Calculated properties

DFT-PBEsol run on FePt4Pd, (101) film, about 11 Å thick finished: magnetization M = 0.63 μB/atom
DFT-r2SCAN run on Fe3Co4PdB8 [P1] finished: magnetization M = 0.15 μB/atom
DFT-PBEsol run on FeCo3Ni2 [P3m1], (11-20) surface, 3.7 Å film finished: magnetization M = 1.61 μB/atom
mBEEF run on NiCu, (001)-oriented slab, thickness ≈ 12 Å, Mn substituted for the outermost Cu finished: magnetization M = 0.89 μB/atom
DFT-PBEsol run on PdNi₅(112̄0) surface [P3̄m1], film thickness 7.6 Å finished: magnetization M = 0.62 μB/atom
DFT-r2SCAN run on CoAuIn(112̄0) surface [P3m1], film thickness 6.7 Å finished: magnetization M = 0.57 μB/atom
DFT-PBEsol run on Ca₂Mn₃FeC₄ [C2] finished: magnetization M = 0.18 μB/atom
DFT-r2SCAN run on dirubidium chromium tetrachloride (Rb₂CrCl₄) [I4/mmm], (100) face, film thickness 9.9 Å finished: magnetization M = 0.57 μB/atom
DFT-r2SCAN run on ScMnNi3Cu3 [R3] finished: magnetization M = 0.56 μB/atom
r2SCAN+rVV10 run on CsCuF3 [P4/mbm], (100) surface, 12.9 Å film finished: magnetization M = 0.20 μB/atom
DFT (LDA) run on USbSe [P4/nmm] finished: magnetization M = 0.84 μB/atom [experiment: saturation moment per atom = 0.56 μB (5 K, spontaneous moment from easy-axis magnetisation)]
PBEsol+SOC run on Cr₂Ta₂C₃(001) surface [C2/m], film thickness 9.7 Å finished: magnetization M = 0.15 μB/atom
BEEF-vdW run on MgMnZn₆(010) surface [Amm2], film thickness 8.3 Å finished: magnetization M = 0.31 μB/atom
DFT-PBEsol run on IrCo4 [I4/m], (101) surface, 8.9 Å film finished: magnetization M = 1.43 μB/atom
optB86b-vdW run on V₂MoMn, (110)-oriented slab, thickness ≈ 8 Å, Fe substituted for the outermost Mn finished: magnetization M = 0.08 μB/atom
r2SCAN+rVV10 run on FePt3Ga [C2/c], (001) surface, 8.7 Å film finished: magnetization M = 0.77 μB/atom
DFT-PBEsol run on Heusler Co₂MnGa(110) surface [Fm3̄m], film thickness 4.0 Å finished: magnetization M = 1.30 μB/atom
DFT-HSE06 run on Pd₇Ni₅, (100)-oriented slab, thickness ≈ 11 Å, Cu substituted for the outermost Ni (remark: doubtful: the cells may be in different spin or electronic states, so their differences needn't come from the stated change) finished: magnetization M = 0.54 μB/atom
DFT-PBEsol run on Y₃Au₂Zn₃, (010)-oriented slab, thickness t ≈ 10 Å (ordered-cell indices), Gd substitution at the outermost Y sites finished: magnetization M = 0.94 μB/atom
DFT-PBEsol run on Heusler MnRu₂Ga(110) surface [Fm3̄m], film thickness 6.3 Å (remark: not the ground state) finished: magnetization M = 0.68 μB/atom
HISS run on Co₅Ni₂, (001)-oriented slab, thickness ≈ 11 Å, indexed as {210} in the underlying cubic cell, Ru substituted for the outermost Co (remark: doubtful: the run may have ended in a false, metastable or unconverged electronic or spin state) finished: magnetization M = 1.71 μB/atom
DFT-HSE06 run on K2TiF5 [Immm] finished: magnetization M = 0.12 μB/atom
DFT-HSE06 run on hcp cobalt metal [P6₃/mmc] (remark: doubtful: the cells may be in different spin or electronic states, so their differences needn't come from the stated change) finished: magnetization M = 1.86 μB/atom [experiment: saturation moment per atom = 1.72 μB (from saturation magnetisation)]
r2SCAN+D3(BJ) run on Mo2W2ReS9Te [Cm] finished: magnetization M = 0.06 μB/atom